crystal, symmetry, case, expt., functional, volume [Å³/atom]
cubic LaAlO3, Pm-3m, +0.75% biaxial strain in the (001) plane, unstrained LaAlO3 (Pm-3m): volume = 11.08 Å³/atom (diffraction), DFT (PBEsol), 11
orthorhombic V₂S₅ (vanadium pentasulfide), Cmmm, -, -, MACE-MPA-0 (machine-learned potential), 22
Na2CO3, C2/m, +3% uniaxial strain along [001], "unstrained Na2CO3 (C2/m): volume = 11.56 Å³/atom (295 K, diffraction)", PBE+D3, 12
cubic perovskite NaMoO₃, -, -, -, DFT-LDA, 11
rhombohedral ordered Mg₀.₂₅Zn₀.₇₅O, R3m, "(101̄0) biaxial strain, ε = -0.5%", -, PET-OMAD-S (machine-learned potential), 12
orthorhombic Hf₃SiO₈, Pmm2, -, -, PET-MAD-S 1.6 (machine-learned potential), 11
rock-salt titanium nitride, Fm3̄m, -, volume = 9.49 Å³/atom (diffraction), r2SCAN+D3(BJ)-ATM, 9
orthorhombic Zr₂MoN₃, Immm, -, -, DFT-LDA, 11